DFT results

Task: estimate the CHGNet 0.3.0 (machine-learned potential) result for rhombohedral manganese [R-3m] (at 5 GPa) (remark: without LO-TO splitting).
Answer: highest optical phonon frequency at Γ 223 cm-1

Task: estimate the MACE-MPA-0 (machine-learned potential) result for trigonal ZrCo2P2 [P-3m1] (at 4.5 GPa) (remark: without LO-TO splitting).
Answer: highest optical phonon frequency at Γ 396 cm-1

Task: estimate the GGA-PBEsol result for trigonal Cd3Hg3Se5Te [P3m1] (-0.5% biaxial strain in the (10-10) plane) (remark: without LO-TO splitting).
Answer: highest optical phonon frequency at Γ 188 cm-1

Task: estimate the MACE-MPA-0 (machine-learned potential) result for triclinic Ag2HgZrS2TeSe [P1] (remark: without LO-TO splitting).
Answer: highest optical phonon frequency at Γ 312 cm-1

Task: estimate the SevenNet-0 (machine-learned potential) result for Sc2HfSe4 [Cmmm] (remark: without LO-TO splitting).
Answer: highest optical phonon frequency at Γ 217 cm-1

Task: estimate the GGA-PBEsol result for antifluorite potassium oxide (remark: without LO-TO splitting).
Answer: highest optical phonon frequency at Γ 206 cm-1

Q: What does PET-OMat-S (machine-learned potential) give for cubic MgYRhCu [F-43m] (remark: without LO-TO splitting)?
A: The highest optical phonon frequency at Γ is 238 cm-1.

Task: estimate the r²SCAN result for cubic WMn2Si [Fm-3m] (remark: without LO-TO splitting).
Answer: highest optical phonon frequency at Γ 354 cm-1

Q: What does GGA-PBEsol give for cubic Sr2AlAsO6 [Fm-3m] (remark: without LO-TO splitting)?
A: The highest optical phonon frequency at Γ is 786 cm-1.

Q: What does MACE-MPA-0 (machine-learned potential) give for cubic NbRuCu4 [F-43m] (remark: without LO-TO splitting)?
A: The highest optical phonon frequency at Γ is 312 cm-1.

Task: estimate the optB88-vdW result for hexagonal BaCuP [P63/mmc] (remark: without LO-TO splitting).
Answer: highest optical phonon frequency at Γ 229 cm-1

Task: estimate the GGA-PBEsol result for CuBO2 [I-42d] (remark: without LO-TO splitting).
Answer: highest optical phonon frequency at Γ 916 cm-1

Task: estimate the r²SCAN result for cubic Ti3Rh [Fm-3m] (remark: not the ground state; without LO-TO splitting).
Answer: highest optical phonon frequency at Γ 238 cm-1

Q: What does r²SCAN give for orthorhombic Au2SiS3 [Cmc21] (remark: without LO-TO splitting)?
A: The highest optical phonon frequency at Γ is 540 cm-1.

Q: What does GGA-PBEsol give for rhombohedral cadmium metagermanate [R-3] (on the lattice of ZnGeO3) (remark: without LO-TO splitting)?
A: The highest optical phonon frequency at Γ is 783 cm-1.

Q: What does PET-OMAD-S (machine-learned potential) give for tetragonal TiPd7 [I4/mmm] (-1.2% biaxial strain in the (100) plane) (remark: without LO-TO splitting)?
A: The highest optical phonon frequency at Γ is 242 cm-1.

Q: What does HSE06 give for monoclinic BaAu2SnTe2Se2 [C2] (remark: without LO-TO splitting)?
A: The highest optical phonon frequency at Γ is 224 cm-1.

Q: What does HSE06 give for Cd2HgZnSe4 [Cm] (+0.8% biaxial strain in the (001) plane) (remark: without LO-TO splitting)?
A: The highest optical phonon frequency at Γ is 199 cm-1.

Q: What does HSE06 give for tetragonal Cs2PbCl2At2 [I4/mmm] (remark: without LO-TO splitting)?
A: The highest optical phonon frequency at Γ is 100 cm-1.

Task: estimate the GGA-PBEsol result for tetragonal HfTa2Mo3C6 [P4/mmm] (remark: without LO-TO splitting).
Answer: highest optical phonon frequency at Γ 682 cm-1

Q: What does GGA-PBEsol give for triclinic InPS3Se [P1] (-1.5% uniaxial strain along [001]) (remark: without LO-TO splitting)?
A: The highest optical phonon frequency at Γ is 538 cm-1.

Experimentally, Sb2Se3 (Pnma) has a highest zone-centre phonon of 213 cm⁻¹ (at 300 K, by Raman spectroscopy, on a single crystal).
Task: estimate the LDA result for orthorhombic antimony selenide [Pnma] (remark: without LO-TO splitting).
Answer: highest optical phonon frequency at Γ 215 cm-1

Task: estimate the r2SCAN+rVV10 result for orthorhombic TiMoTe4 [Pmmn] (on the lattice of ZrMoTe4) (remark: without LO-TO splitting).
Answer: highest optical phonon frequency at Γ 270 cm-1

Task: estimate the PET-OMat-S (machine-learned potential) result for tetragonal Mg2Sc2Cu4B [I4/mmm] (remark: without LO-TO splitting).
Answer: highest optical phonon frequency at Γ 554 cm-1

Measurements on CaSi2 (layered Zintl phase, R-3m) find a highest zone-centre phonon of 415 cm⁻¹ (powder, Raman spectroscopy).
Q: What does HSE06 give for AlB2-type CaSi2 [P6/mmm] (remark: without LO-TO splitting)?
A: The highest optical phonon frequency at Γ is 453 cm-1.

Task: estimate the GGA-PBEsol result for CaGa2S4 [Cccm] (remark: without LO-TO splitting).
Answer: highest optical phonon frequency at Γ 405 cm-1

Task: estimate the PET-OMat-S (machine-learned potential) result for monoclinic NaGaAs [C2/m] (-3% biaxial strain in the (001) plane, other dimensions held) (remark: without LO-TO splitting).
Answer: highest optical phonon frequency at Γ 260 cm-1

Task: estimate the HSE06 result for rhombohedral LaPd2Ga [R-3m] (remark: without LO-TO splitting).
Answer: highest optical phonon frequency at Γ 185 cm-1

Task: estimate the r2SCAN+D3(BJ) result for H2HgF4 [C2/m] (remark: doubtful: two programs disagree under rVV10; without LO-TO splitting).
Answer: highest optical phonon frequency at Γ 2714 cm-1

Task: estimate the HSE06 result for monoclinic ordered In0.75Al0.25Sb0.5As0.5 [C2] (at 1 GPa) (remark: without LO-TO splitting).
Answer: highest optical phonon frequency at Γ 343 cm-1

Task: estimate the r²SCAN result for orthorhombic Mg2Pd2Zn [Immm] (remark: without LO-TO splitting).
Answer: highest optical phonon frequency at Γ 298 cm-1

Q: What does HSE06 give for tetragonal TiIrRhIn [I-4m2] (-0.5% biaxial strain in the (001) plane) (remark: without LO-TO splitting)?
A: The highest optical phonon frequency at Γ is 252 cm-1.